Simulation summary

Compound	Symmetry	System	Functional	Remark	Result	experiment
Ba2ZnIn3	Cm	-	DFT-r2SCAN	-	formation energy -0.5 eV per atom	-
monoclinic Ba$_2$Zn$_3$CdO$_6$	C2	-	SevenNet-l3i5 (machine-learned potential)	-	formation energy -1.7 eV per atom	-
Zr2Pt2SnSi	R3m	-	DFT-r2SCAN	-	cell volume per atom 20 Å^3/atom	-
Au6Ag	P4/mmm	-	LDA (VWN)	-	near-Fermi-level density of states (DOS, window half-width ≈ 0.2 eV) 0.247 states/eV per atom	-
HfTiCu	I4mm	+3% uniaxial strain along [100]	r²SCAN+SOC	-	cell volume per atom 17 Å^3/atom	-
rhombohedral strontium disilicide (SrSi$_2$)	R$\bar{3}$m	-	TPSS	-	near-Fermi-level density of states (DOS, window half-width ≈ 0.2 eV) 0.177 states/eV per atom	-
cubic Ba$_2$GaNbO$_6$	Fm$\bar{3}$m	-	DFT-HSE06	-	computed smallest valence-to-conduction band gap at the same k-point 4.938 eV	-
cubic MgPdCuSi	F$\bar{4}$3m	-	MACE-MPA-0 (machine-learned potential)	without LO-TO splitting	top zone-centre optical mode 279 cm^-1	-
orthorhombic MnIr$_2$	Cmmm	-	DFT (LDA)	doubtful	cell volume per atom 13 Å^3/atom	-
orthorhombic WAl	Cmcm	-	DFT-HSE06	-	lowest optical phonon frequency at Γ (imaginary shown as negative) -64.29 cm^-1	-
CsIrS₂	P3̄m1, No. 164	-	r²SCAN+D3(BJ)-ATM	-	formation energy -0.9 eV per atom	-
tetragonal Au$_5$Ni	P4/mmm	-	MACE-MPA-0 (machine-learned potential)	-	lowest optical phonon frequency at Γ (imaginary shown as negative) 38.03 cm^-1	-
tetragonal CuNbGe	I4/mmm	-	DFT-r2SCAN	doubtful	Drude plasma energy ħω_p averaged over directions 3.091 eV; Drude plasma frequency for light polarized in the basal plane 3.247 eV; c-axis Drude plasma frequency 2.753 eV; (ρλ)_c 39.29 10⁻¹⁶ Ω m²	-
monoclinic LaBrClI	Pm	+1.12% shear, axes [100] and [010]	DFT-HSE06	-	computed smallest valence-to-conduction band gap at the same k-point 3.918 eV; strain energy 0.253 meV per atom; shearing stress 0.223 GPa	-
rhombohedral InSiP	R3m	-	DFT-PBEsol	-	stiffness matrix element C13 36.68 GPa; stiffness matrix element C33 158.1 GPa; stiffness matrix element C44 32.61 GPa; ν$_H$ 0.269; Vickers hardness (empirical model) 5.948 GPa; longitudinal wave velocity of the polycrystalline aggregate 5.512 km/s	-
orthorhombic SrSn$_4$Se$_5$	Immm	under uniaxial strain of -3% in the [010] direction, other dimensions fixed	PET-OMAD-S (machine-learned potential)	-	strain energy 10.83 meV per atom; σ (uniaxial, tension positive) -4.556 GPa	-
TiWC	I41md	-	DFT-PBEsol	-	stiffness matrix element C33 301.7 GPa; stiffness matrix element C44 122.5 GPa; ν$_H$ 0.289; longitudinal wave velocity of the polycrystalline aggregate 6.028 km/s; aggregate shear-wave velocity V$_S$ 3.282 km/s; θ$_D$ from the mean sound velocity 472.2 K	-
rhombohedral BeCd$_2$ZnS$_4$	R3m	-	DFT (LDA)	doubtful: it includes the strain energy of another functional's geometry	formation energy -0.8 eV per atom	-
Nb3Rh	Pm-3n	+1.5% biaxial strain in the (001) plane	DFT-HSE06	-	cell volume per atom 17 Å^3/atom	unstrained Nb3Rh (Pm-3n): volume 16.73 Å³/atom (diffraction)
monoclinic CsKPdO$_2$	C2/m	-	DFT-HSE06	-	computed smallest valence-to-conduction band gap at the same k-point 3.336 eV	-
trigonal CsKPbF$_6$	P3m1	-3% biaxial strain in (0001), no Poisson relaxation	PBEsol+D3	-	average in-plane stress (σ$_{xx}$ + σ$_{yy}$)/2 (tensile > 0) -2.376 GPa	-
tetragonal Cd$_4$SSe$_2$Te	P$\bar{4}$m2	-	WC	doubtful: it includes the strain energy of another functional's geometry	formation energy -0.5 eV per atom	-
CaHfF6	Fm-3m	-	DFT (LDA)	-	formation energy -4.0 eV per atom	-
YHfB4	Immm	-	DFT-PBEsol	-	near-Fermi-level density of states (DOS, window half-width ≈ 0.2 eV) 0.201 states/eV per atom; modulus of rigidity (Hill average) 209.4 GPa; VRH Young's modulus 474.1 GPa; Drude plasma energy ħω_p averaged over directions 5.266 eV; mean ρ$_0$ × λ over crystal directions 13.25 10⁻¹⁶ Ω m²; ν$_H$ 0.132	-
tetragonal beryllium dihydride (BeH$_2$)	I$\bar{4}$2d	-	DFT-r2SCAN	-	cell volume per atom 8 Å^3/atom	BeH2 (Ibam): volume 8.09 Å³/atom (diffraction)
trigonal Hf$_5$S$_3$Se$_5$Te$_2$	P3m1	-	r²SCAN+D3(BJ)	-	lowest optical phonon frequency at Γ (imaginary shown as negative) 11.87 cm^-1	-
rhombohedral Zr$_2$N	R$\bar{3}$m	-	DFT-HSE06	-	computed energy band gap 0.0 eV	-
NaHgSb	P4/nmm	-	DFT (LDA)	-	cell volume per atom 26 Å^3/atom	-
h-boron nitride	P6$_3$/mmc	+1% [11$\bar{2}$0] uniaxial strain	GFN1-xTB (tight binding)	-	lowest optical phonon frequency at Γ (imaginary shown as negative) 11.53 cm^-1	-
orthorhombic Rb$_2$NaAgTiSe$_4$	C222	-	DFT (LDA)	-	cell volume per atom 29 Å^3/atom	-
monoclinic RbBe$_2$F$_5$	C2	+4.5% shear, axes [001] and [010]	DFT-HSE06	-	computed energy band gap 9.3 eV	-
rhombohedral CuGeSbTe	R3m	+1.2% shear, axes [0001] and [11$\bar{2}$0]	PET-OMAD-S (machine-learned potential)	-	lowest optical phonon frequency at Γ (imaginary shown as negative) 34.96 cm^-1	-